DFT results

tetragonal VNb2Mn3 [P4/mmm, No. 123], on the lattice of TaNb2Mn3; DFT-LDA; DOS within ~0.2 eV of EF 0.439 states/eV per atom
scheelite-type yttrium vanadate, -2% uniaxial strain along [001]; DFT (PBEsol) (remark: without LO-TO splitting); highest-frequency Γ mode without LO–TO splitting 834 cm-1 [observed: unstrained YVO4 (I41/a): highest zone-centre phonon = 829 cm⁻¹ (Raman)]